## MgLiP (space group #131)
r2SCANh results
volume: 17.8 Å³ per atom

## LiBO₂ (space group #5)
r2SCANh results
volume: 9.2 Å³ per atom
observed: LiBO2 (P21/c): volume 9.26 Å³/atom (diffraction)

## K2FeSiO4 (space group Pc)
r2SCAN+U results
volume: 14.6 Å³ per atom

## CaTlI₃ (space group #161)
vdW-DF-cx results
volume: 42.0 Å³ per atom

## Na2Fe(CO3)2 (space group R-3)
r²SCAN results
volume: 10.5 Å³ per atom

## Li4PbSnS4 (space group P3m1)
HSEsol results
volume: 19.2 Å³ per atom

## NbOF₃ (space group #63)
r2SCAN+rVV10 results
volume: 12.8 Å³ per atom

## LuTlTe₂ (space group #166)
r2SCAN+rVV10 results
volume: 33.2 Å³ per atom

## PtGeS (space group #29)
r2SCAN+rVV10 results
volume: 16.9 Å³ per atom

## Cu₈K₃Se₈ (space group #123)
r2SCAN+rVV10 results
volume: 21.8 Å³ per atom

## MnMg₂SrH₈ (space group #164)
r²SCAN results
volume: 9.8 Å³ per atom

## Au₂Sr₅O₈ (space group #139)
r²SCAN results
volume: 15.0 Å³ per atom
observed: Au2Sr5O8 (F222): volume 14.97 Å³/atom (diffraction)